First-principles data

* MnGeO3 in Pbca: vdW-DF-cx volume 12.2 Å³/atom; vs observed: volume = 12.20 Å³/atom (diffraction)